With HSE, we obtain for Nb substituting for Sc (site 3 of 3) in YSc3Cu4 (P4/mmm) (1 in 12) (remark: doubtful: the average over energy may be far from the value at the Fermi level itself, and can even change the other way) a DOS within ~0.4 eV of E_F of 0.562 states/eV per atom.
With r²SCAN, we obtain for the Pb4SnS5(100) surface (I4/m) (4.6 Å film) a calculated bandgap energy of 0.43 eV. In the lab, bulk Pb0.8Sn0.2S (alloy, Pnma) shows a band gap of 1.22 eV (295 K, diffuse reflectance).